First-principles data

We ran DFT (r2SCAN) on tetragonal Cd$_{2}$Sn$_{2}$STe$_{3}$ (space group P4/mmm, No. 123) and found that its volume per atom is 28.3 Å³ per atom.
When tetragonal Na$_{2}$Li$_{2}$SeTe (space group P4mm, No. 99) is calculated with DFT (PBEsol), the volume per atom is 22.1 Å³ per atom.
When rhombohedral In$_{3}$GaNAs$_{3}$ (space group R3m, No. 160) (at p = 2 GPa) is calculated with PET-MAD-S 1.6 (machine-learned potential), the volume per atom is 23.3 Å³ per atom.
When monoclinic Mg$_{4}$CdZnS$_{6}$ (space group P2/m, No. 10) (at p = 8 GPa) is calculated with DFT (r2SCAN), the volume per atom is 16.5 Å³ per atom.
When scheelite-type barium tungstate (space group I4$_{1}$/a, No. 88) ((001) in-plane biaxial strain of -1.5%) is calculated with DFT (r2SCAN), the volume per atom is 16.6 Å³ per atom.
When orthorhombic RbFe$_{2}$F$_{5}$ (space group Imma, No. 74) is calculated with PBE+U, the volume per atom is 16.7 Å³ per atom.
We ran DFT (r2SCAN) on Mg5Ru4In (space group P4/mmm) and found that its volume per atom is 16.3 Å³ per atom.
Experiment gives C6H4BrNO (P21/c) at ambient pressure a volume of 12.52 Å³/atom (290 K, diffraction). We ran r2SCAN+D3(BJ) on monoclinic C$_{6}$H$_{4}$BrNO (space group P2$_{1}$/c, No. 14) (at p = 6 GPa) and found that its volume per atom is 9.3 Å³ per atom.
We ran DFT (PBEsol) on rhombohedral MnTiCl$_{6}$ (space group R$\bar{3}$, No. 148) and found that its volume per atom is 21.7 Å³ per atom.
We ran DFT (PBEsol) on tetragonal PdPtSi$_{2}$ (space group P4mm, No. 99) (-0.5% [100] uniaxial strain) and found that its volume per atom is 14.1 Å³ per atom.
We ran GAM on Pb4CdSe2Te3 (space group R3m) and found that its volume per atom is 36.8 Å³ per atom.
We ran DFT (PBEsol) on CaCu2O3 (space group Pmmn) (+1% biaxial strain in the (001) plane) and found that its volume per atom is 12.2 Å³ per atom.
We ran DFT (PBEsol) on tetragonal Sc$_{3}$Co$_{2}$Ga (space group P4/mmm, No. 123) (ISPIN = 1) and found that its volume per atom is 15.8 Å³ per atom.
When trigonal dititanium carbide (space group P$\bar{3}$m1, No. 164) is calculated with DFT (r2SCAN), the volume per atom is 13.3 Å³ per atom.
Experimentally, unstrained C8H14O4 (P1) has a volume of 8.53 Å³/atom (296 K, diffraction). When C8H14O4 (space group P1) (-0.5% biaxial strain in the (010) plane) is calculated with r2SCAN+D3(BJ), the volume per atom is 8.0 Å³ per atom.
Measurements on unstrained ZnS (P63mc) find a volume of 19.81 Å³/atom (diffraction). When trigonal zinc sulphide (space group P3m1, No. 156) ((11$\bar{2}$0) in-plane biaxial strain of -1.6%) is calculated with DFT (r2SCAN), the volume per atom is 19.2 Å³ per atom.